When ordered In₀.₅Al₀.₅Sb₀.₂₅P₀.₂₅As₀.₅ (Pm) is calculated with DFT (r2SCAN), the density is 4.632 g/cm^3, the mean NN distance is 2.492 angstrom, the a-axis lattice constant is 5.934 angstrom, the lattice parameter b is 4.196 angstrom, the length of lattice vector c is 8.439 angstrom and the angle between the a and c axes of the conventional cell is 90.30 deg.
We ran DFT (PBEsol) on Hg4Se3S (P-43m) and found that its density is 7.910 g/cm^3, its mean NN distance is 2.600 angstrom, its a-axis lattice constant is 6.081 angstrom, its average distance from S to its 4 nearest neighbors is 2.567 angstrom and its average distance from Se to its 4 nearest neighbors is 2.656 angstrom.
We ran DFT (PBE) on chalcopyrite silver gallium ditelluride and found that its density is 5.678 g/cm^3, its mean NN distance is 2.711 angstrom, its a-axis lattice constant is 6.407 angstrom, its length of lattice vector c is 12.33 angstrom and its average distance from Ga to its 4 nearest neighbors is 2.680 angstrom. When it is measured, the density is 6.05 g/cm³ (chalcopyrite, X-ray) and a = 6.301, c = 11.96 Å (chalcopyrite, 298 K).
We ran DFT (PBE) on Y2TaNbO8 (C2) and found that its density is 6.391 g/cm^3, its mean NN distance is 1.968 angstrom, its a-axis lattice constant is 7.069 angstrom, its lattice parameter b is 11.08 angstrom, its length of lattice vector c is 5.106 angstrom and its angle between the a and c axes of the conventional cell is 131.1 deg.
We ran DFT (PBE) on AlMn₈Nb₃ (P3m1) and found that its density is 8.012 g/cm^3, its mean NN distance is 2.471 angstrom, its a-axis lattice constant is 4.765 angstrom, its length of lattice vector c is 7.855 angstrom and its average distance from Nb to its 16 nearest neighbors is 2.836 angstrom.
When ordered Sc₀.₂₅Ga₀.₅Al₀.₂₅N (P2/m) is calculated with DFT (PBEsol), the density is 5.764 g/cm^3, the mean NN distance is 2.090 angstrom, the a-axis lattice constant is 5.163 angstrom, the lattice parameter b is 3.031 angstrom, the length of lattice vector c is 5.213 angstrom and the angle between the a and c axes of the conventional cell is 109.2 deg.
When ordered NdAl₀.₅Ga₀.₅O₃ (R3̄) is calculated with DFT (PBEsol), the density is 7.344 g/cm^3, the mean NN distance is 1.989 angstrom, the a-axis lattice constant is 5.392 angstrom, the length of lattice vector c is 12.96 angstrom, the average distance from Al to its 6 nearest neighbors is 1.891 angstrom and the average distance from Ga to its 6 nearest neighbors is 1.963 angstrom.
We ran DFT (PBEsol) on ZrWN2 (P-6) and found that its density is 10.79 g/cm^3, its mean NN distance is 2.059 angstrom, its a-axis lattice constant is 5.250 angstrom, its length of lattice vector c is 5.859 angstrom and its average distance from Zr to its 6 nearest neighbors is 2.222 angstrom.
We ran DFT (PBEsol) on ordered In₀.₅Ga₀.₅As (P3m1) and found that its density is 5.453 g/cm^3, its mean NN distance is 2.503 angstrom, its average distance from In to its 4 nearest neighbors is 2.600 angstrom and its average distance from Ga to its 4 nearest neighbors is 2.498 angstrom.
We ran DFT (PBE) on ordered MgSn₀.₇₅Si₀.₂₅N₂ (R3m) and found that its density is 4.540 g/cm^3, its mean NN distance is 1.953 angstrom, its a-axis lattice constant is 6.707 angstrom, its length of lattice vector c is 16.72 angstrom, its average distance from Sn to its 4 nearest neighbors is 2.122 angstrom and its average distance from Si to its 4 nearest neighbors is 1.847 angstrom.
We ran DFT (PBEsol) on RhCo₃Ru₂ (P3m1) and found that its density is 11.10 g/cm^3, its mean NN distance is 2.505 angstrom, its a-axis lattice constant is 2.592 angstrom, its length of lattice vector c is 12.39 angstrom, its average distance from Co to its 12 nearest neighbors is 2.552 angstrom and its average distance from Rh to its 12 nearest neighbors is 2.606 angstrom.
We ran DFT (r2SCAN) on spherocobaltite (cobalt(II) carbonate) (remark: not the ground state) and found that its density is 4.271 g/cm^3, its mean NN distance is 1.452 angstrom, its a-axis lattice constant is 4.658 angstrom, its length of lattice vector c is 14.77 angstrom and its average distance from Co to its 6 nearest neighbors is 2.098 angstrom. Experiment gives CoCO3 (R-3c) a density of 4.215 g/cm³ (cobalticalcite, 299 K, X-ray cell volume) and a = 4.66, c = 14.979 Å (calcite structure, powder, 300 K, energy-dispersive XRD).